Simulation summary

We ran PET-OMat-S (machine-learned potential) on Hf4VN3 (space group P63/mmc) and found that its average volume per atom is 13.6 Å^3/atom.
When Li3Fe3PdO8 (space group R-3m, rhombohedral) (-1.6% (0001) biaxial strain) is calculated with DFT-PBEsol, the calculated band gap is 0.00 eV.
When ordered Sc0.25Ga0.25Al0.5N (space group P3m1, trigonal) is calculated with PET-OMat-S (machine-learned potential), the c44 is 57.71 GPa.
We ran DFT (LDA) on Al3NP2 (space group P3m1, trigonal) and found that its average volume per atom is 16.5 Å^3/atom.
We ran WC on 1T-HfSe2 (strained +3% in shear between [11-20] and [0001]) (remark: doubtful: the gap is so narrow that the bands may be crossed or inverted) and found that its calculated band gap is 0.14 eV. Measurements on unstrained HfSe2 (P-3m1) find a band gap of 1.1 eV.
When In4B4As3Sb5 (space group Pmm2, orthorhombic) is calculated with PET-OMat-S (machine-learned potential), the average volume per atom is 24.2 Å^3/atom.
We ran HSE06@PBE on Cd2SSe (space group R3m) (+0.5% biaxial strain in the (0001) plane) and found that its calculated smallest direct gap is 1.525 eV.
We ran MEAM (force field) on 2H-SiC (space group P63mc) (started as wurtzite) and found that its bulk modulus B is 229 GPa. In the lab, SiC (phase not stated) shows a bulk modulus of 224 GPa.
When MnP-type FeAs (space group Pnma, orthorhombic) (+1.5% (100) biaxial strain) is calculated with DFT-PBEsol, the highest spin moment of any atom is 0.950 μB and the mean biaxial stress (tension positive) is 3.939 GPa. When unstrained FeAs (MnP type, Pnma) is measured, the ordered moment is 0.5 μB (for Fe, double-helical magnetic order).
When Nb2CN (space group P4/mmm) (+1.5% shear strain between [001] and [110]) is calculated with DFT-PBE, the mean Fermi velocity ⟨vF⟩ is 7.597 10⁵ m/s, the strain energy Es is 1.038 meV/atom and the τ is 2.053 GPa.
We ran DFT-PBEsol on HfZrTiGeO8 (space group I-4, tetragonal) ([001] axis strained uniaxially by -0.75%) and found that its calculated smallest direct gap is 3.436 eV.
We ran r2SCAN+D3(BJ)-ATM on InAlCdO4 (space group R3m, rhombohedral) and found that its me* is 0.27 m_e.
We ran r2SCAN+rVV10 on Al2B4N5P (space group Cm, monoclinic) (under 1.5 GPa) and found that its maximum distance from Al to its first-shell neighbors is 1.854 Å and its ΔV/V is -3.814 %.
When ordered SnS1.5Se0.5 (space group P3m1, trigonal) (+0.5% (0001) biaxial strain) is calculated with GW (G₀W₀@LDA), the calculated smallest direct gap is 1.423 eV.
When TaVS5 (space group I4mm, tetragonal) (under 1.5 GPa) is calculated with rev-vdW-DF2, the DOS within ~0.2 eV of EF is 0.565 states/eV per atom.
When a freestanding sheet of C (uniaxial ε = +3% along the shortest lattice translation) is calculated with DFT-PBE, the ⟨dNN⟩ is 1.423 Å, the thickness t measured between outermost atomic centres is 0.000 Å, the distance from carbon to the closest atom in its first coordination shell is 1.423 Å, the maximum distance from C to its first-shell neighbors is 1.451 Å and the in-plane transverse strain is -0.504 %.